DFT results

TiSi₃C₄ in Amm2, orthorhombic was studied in WC, where its calculated band gap equals 1.42 eV.

Pt₄AlGa₃Ge₄ in P-43m, cubic (-2% [001] uniaxial strain) was studied in HSE06, where its calculated band gap equals 0.00 eV.

Within HISS, wurtzite BP is found to have a calculated band gap of 2.05 eV. Measurements on BP (F-43m) find a band gap of 2.0 eV (298 K).

Sr₃BAsO₃ in P6₃/mmc, hexagonal was studied in HSE06, where its calculated band gap equals 2.81 eV.

Within r2SCAN, KNa2AuSe2 in Pnnm is found to have a calculated band gap of 2.70 eV.

Within HISS, SnSi4Ge3C2 in Imm2 is found to have a calculated band gap of 0.00 eV.

BaMgAg₂V₂O₈ in P-3, trigonal (+2.25% [1-100] uniaxial strain) was studied in HSE06, where its calculated band gap equals 4.30 eV.

4H-SnS₂ ((0001) biaxial strain, ε = +3%) was studied in HSE06+D3(BJ), where its calculated band gap equals 1.86 eV. Experimentally, unstrained SnS2 (4-layer polytype, P63mc) has a band gap of 2.22 eV (optical absorption).